DFT results

LAK run on NiPtSi (F-43m) finished: calculated VBM–CBM gap = 0.00 eV [experiment: NiPtSi (P-62m): band gap 0 eV (metallic, no gap)]
HSE06 run on Al2As3In2Sb (R3m), ε_[1-100] = +1%, uniaxial finished: calculated minimum direct energy gap = 0.173 eV
HSE06 run on NaLi3B2F10 (C2/m), -0.5% biaxial strain in the (001) plane (remark: without LO-TO splitting) finished: ω_max(Γ) = 1116 1/cm
HSE06 run on BaCa2O6Se (R-3) finished: E_f = -2.05 eV atom⁻¹
rev-vdW-DF2 run on Se2Te (C2/m), -1.5% isotropic strain within the (100) plane finished: strain energy per atom = 2.943 meV atom⁻¹, mean in-plane stress σ_∥ (positive = tensile) = -0.990 GPa
DD-r2SCANH run on AlAs3Ga3P (Amm2) finished: calculated minimum direct energy gap = 1.887 eV
HISS run on Br4HfI2Rb2 (C2/m), +2.4% [010] uniaxial strain, lateral dimensions fixed finished: calculated VBM–CBM gap = 4.32 eV
MACE-MPA-0 (machine-learned potential) run on Ti4ZnInC2 (P-6m2) finished: wavenumber of the lowest-lying optical phonon at the Brillouin zone centre (negative if imaginary) = 68.68 1/cm
PBEsol run on RuTaW2 (Pm) finished: intrinsic resistivity at 300 K = 31.8 μΩ-cm
EAM (force field) run on CuPd4 (I4/mmm) finished: cell volume per atom = 14.2 A^3/atom
r2SCAN+D4 run on In4As2PSb (I-4), +1% biaxial strain in the (001) plane finished: cell volume per atom = 29.3 A^3/atom
SCAN run on AlTe (Fm-3m), +0.75% uniaxial strain along [001] finished: electronic density of states near the Fermi level (within about 0.2 eV) = 0.421 states/eV per atom, mean Fermi velocity ⟨v_F⟩ = 10.34 10⁵ m/s, strain energy per atom = 0.334 meV atom⁻¹, uniaxial tensile stress (negative in compression) = 0.674 GPa
PBEsol run on Pd7Y (Fm-3m) finished: intrinsic resistivity at 300 K = 11.5 μΩ-cm
r²SCAN run on AgAlPdZr (F-43m) finished: electron-phonon interaction constant lambda = 0.632, electron mean free path λ (300 K) = 3.900 nm
PBEsol run on SrSi2 (P63mc) finished: compression modulus = 61 GPa [experiment: SrSi2 (SrSi2 type, P4332): bulk modulus 50.3 GPa]
GFN1-xTB (tight binding) run on Al3AsP2 (Imm2), +0.5% isotropic strain within the (100) plane finished: cell volume per atom = 21.6 A^3/atom
r²SCAN run on B2Cu2STe3 (C2) finished: E_f = 0.00 eV atom⁻¹
r²SCAN run on Co2Ge2Ni (R3m) finished: E_f = 0.07 eV atom⁻¹
r²SCAN run on CrTi2 (Cmcm) finished: largest Ti–ligand distance in the first coordination shell = 3.068 Å
MACE-MPA-0 (machine-learned potential) run on CNO2Sc4 (I4/mmm) finished: arithmetic mean of the Voigt and Reuss shear moduli = 133.0 GPa, Hill-averaged Young's modulus = 321.5 GPa, second-order elastic constant C11 = 341.0 GPa, second-order elastic constant C12 = 99.83 GPa, second-order elastic constant C13 = 98.14 GPa, second-order elastic constant C33 = 383.6 GPa
r²SCAN run on AgPt2Zn (P4/mmm), at a pressure of 6 GPa finished: cell volume per atom = 14.7 A^3/atom
LDA run on P2Pd (C2/c) (remark: doubtful: it includes the strain energy of another functional's geometry) finished: E_f = -0.49 eV atom⁻¹
r²SCAN run on V4Pd (Fmmm) finished: lattice parameter a = 4.237 Å, b-axis length = 4.242 Å, c = 15.11 Å, mass density = 7.589 g/cm^3, nearest-neighbor distance averaged over all atoms = 2.570 Å, Pd–neighbour distance averaged over the 14 closest atoms = 2.821 Å
PBEsol+SOC run on BaMnGe (P4/nmm), -3% biaxial strain in the (100) plane finished: magnetic moment = 1.15 μB/atom
PET-MAD-S 1.6 (machine-learned potential) run on F5KZr (Immm) (remark: without LO-TO splitting) finished: ω_max(Γ) = 597 1/cm
LC-ωPBE run on Ge3Si2Sn (Cm), +1% isotropic strain within the (001) plane finished: calculated minimum direct energy gap = 5.652 eV
DD-PBE0 run on MoO5Sr2 (C2), at a pressure of 6 GPa finished: calculated VBM–CBM gap = 5.72 eV
r²SCAN run on Au2ZnGeTe4 (I-4) (remark: doubtful) finished: c-axis phonon thermal conductivity κ_ph at T = 300 K = 0.338 W/(m·K)
r2SCAN+rVV10 run on CaGaIrSi (R3m), cell parameters taken from CaIrGaAl finished: electronic density of states near the Fermi level (within about 0.2 eV) = 0.430 states/eV per atom, mean Fermi velocity ⟨v_F⟩ = 6.530 10⁵ m/s
LDA run on MnAu5 (Cmmm) finished: magnetic moment = 0.71 μB/atom
PBEsol run on AgF8LuSr2 (I4/mmm) finished: arithmetic mean of the Voigt and Reuss shear moduli = 29.24 GPa, Hill-averaged Young's modulus = 78.16 GPa, second-order elastic constant C11 = 119.3 GPa, second-order elastic constant C12 = 61.68 GPa, second-order elastic constant C13 = 52.94 GPa
LDA run on Mg4SnGe (P4/mmm) finished: enthalpy of mixing ΔH_mix from the Fm-3m end members Mg2Ge and Mg2Sn = 15.29 meV atom⁻¹